First-principles data

Calculations on ZrBe8Sn7As12P4 (space group P1) with r2SCANh yield a volume of 21.6 Å^3/atom. Calculations on TiHfN (space group P-3m1) with r²SCAN yield a ρ_calc of 9.52 g/cm³, an energy relative to competing phases of 66 meV per atom, an energy of cohesion of 6.63 eV/atom and a DOS at the Fermi level of 0.83 per eV per atom. Calculations on the (010) η2-AlCu surface with RPBE (remark: on (010), nearest to Al) yield a dissociative adsorption barrier of gas-phase O2 (RPBE) of 0.00 eV. Calculations on Ti4CoBi2 (space group I4/mcm) with r2SCAN+rVV10 (remark: the magnetic order is undecided) yield a net spin moment of 0.00 μB/atom. Calculations on AlCdSbS (space group Pna2_1) with r²SCAN yield a bulk modulus of 54 GPa. With revTPSS, we obtain for Ir5Fe (space group Cmmm) a volume of 13.6 Å^3/atom. With r²SCAN, we obtain for MgZn4Te5 (space group P3m1) a net spin moment of 0.00 μB/atom. Calculations on SnKAs (space group P6_3mc) with r²SCAN yield a bulk modulus of 29 GPa. Calculations on La2Rh5B4 (space group Fmmm) with r²SCAN yield a volume of 14.3 Å^3/atom. When it is measured, the volume is 14.17 Å³/atom (diffraction). With r2SCAN+rVV10, we obtain for Sc4Sn3 (space group I-43d) a proportion of the equilibrium crystal habit covered by {100} faces of 12.6 %. Calculations on the (0001) surface of Hf6InN (space group R-3) with r²SCAN yield a work function of 4.34 eV. With r²SCAN, we obtain for the (110) Nb4TaSb4 surface (space group I4/m) a work function of 4.14 eV.